formula & space group & case & functional & remark & result & experiment \\
\hline
hexagonal close-packed metallic silver & - & -2% biaxial strain in the (0001) plane & LDA & without LO-TO splitting & maximum zone-center phonon frequency (no LO-TO splitting) 185 cm-1 & - \\
Li3Zn & Fm-3m & - & PBEsol & - & incompressibility 25 GPa & - \\
chalcopyrite zinc germanium diarsenide & - & +1.5% uniaxial strain along [001] & PBE & - & V/N 23.7 A^3/atom & unstrained ZnGeAs2 (I-42d): volume 22.40 Å³/atom (diffraction) \\
Li$_{2}$Fe$_{4}$OF$_{8}$ & Cc, monoclinic & - & PBE+U & - & enthalpy of formation -2.56 eV per atom & - \\
Al$_{2}$PAs & Cc, monoclinic & - & PBEsol & - & calculated direct band gap 1.324 eV & - \\
face-centered cubic platinum & - & - & WC & - & density of states N(E) averaged over approximately E$_{F}$ ± 0.2 eV 1.900 states/eV per atom; mean magnitude of the group velocity on the Fermi surface 4.103 10⁵ m/s & - \\
nickel monogermanide & Pm-3m, cubic & - & PBEsol & - & V/N 12.6 A^3/atom & NiGe (Pnma): volume 13.40 Å³/atom (diffraction) \\
wurtzite aluminium arsenide & - & +3% biaxial strain in the (0001) plane & GFN1-xTB (tight binding) & - & V/N 22.6 A^3/atom & unstrained AlAs (F-43m): volume 22.67 Å³/atom (diffraction) \\